Simulation summary

HSE06 predicts that Li2YAtO6 in R-3 has a calculated minimum direct band gap of 3.24 eV, a calculated Eg^SOC of 3.09 eV and a calculated direct band gap with SOC of 3.29 eV.
HSE06 gives C12H18N8O6 in P-1 a calculated minimum direct band gap of 3.98 eV and a calculated Eg^SOC of 3.98 eV.
HSE06 gives BiInS3 in Pnma a calculated minimum direct band gap of 2.41 eV, a calculated Eg^SOC of 1.82 eV and a calculated direct band gap with SOC of 2.02 eV. Measurements on BiInS3 (Pnma) find a band gap of 1.3 eV (film, 500 nm, optical absorption).
HSE06 predicts that Ni2CoMn3(PO4)6 in P1 has a calculated minimum direct band gap of 2.14 eV.
HSE06 gives Gd2Si2O7 in C2/m a calculated minimum direct band gap of 6.39 eV.
HSE06 predicts that the titanium vanadium oxide TiV3O8 in Cc has a calculated minimum direct band gap of 2.35 eV.
HSE06 gives NaZnAsSe3 in P21/m a calculated minimum direct band gap of 1.98 eV and a calculated Eg^SOC of 1.70 eV.
HSE06 gives Tl3MoBr2Cl6 in P-1 a calculated minimum direct band gap of 1.39 eV.
HSE06 gives CH6O8P2Pu in P21/c a calculated minimum direct band gap of 3.32 eV.
HSE06 gives K7O2I2Br in I4/mmm a calculated minimum direct band gap of 2.40 eV, a calculated Eg^SOC of 2.39 eV and a calculated direct band gap with SOC of 2.39 eV.
r2SCAN+rVV10 gives the rubidium indium iodide RbIn4I5 in I4/m a calculated minimum direct band gap of 1.80 eV and a calculated Eg^SOC of 1.75 eV.
HSE06 predicts that the iron ruthenium oxide FeRuO4 in I41md has a calculated minimum direct band gap of 1.53 eV.